Calculated properties

Formula	Symmetry	Case	Functional	Volume [Å³/atom]	experimental value
Ca4N2ClI	P-6m2	-1% uniaxial strain along [11-20]	HSE06	21	-
Mg2PbS2Se2Sn	Cm	ε_[001] = -2%, uniaxial	PET-OMAD-S (machine-learned potential)	22	-
BiLaO2Se	P21/m	-	LDA	20	-
Au2BaP4	Fddd	-	r2SCAN	23	volume 22.54 Å³/atom (293 K, diffraction)
Cr5FeIr2N2	I4/mmm	-	PET-OMat-S (machine-learned potential)	11	-
iridium monoboride	P4/nmm	-	MACE-MPA-0 (machine-learned potential)	11	-
Cd2HgMgTe4	Pm	at p = 6 GPa	HSE06	31	-
TiRh3In2	P4/mmm	-	MACE-MPA-0 (machine-learned potential)	16	-
AgGa2InLa	C2	-	OFR2	22	-
wurtsalt ZnZrN2	P3m1	+3% biaxial strain in the (0001) plane	PBEsol	13	-
Ga4P4SZn	R3m	-	r2SCAN	20	-
Al5AsP2Sb2	R3m	-	HSE06	24	-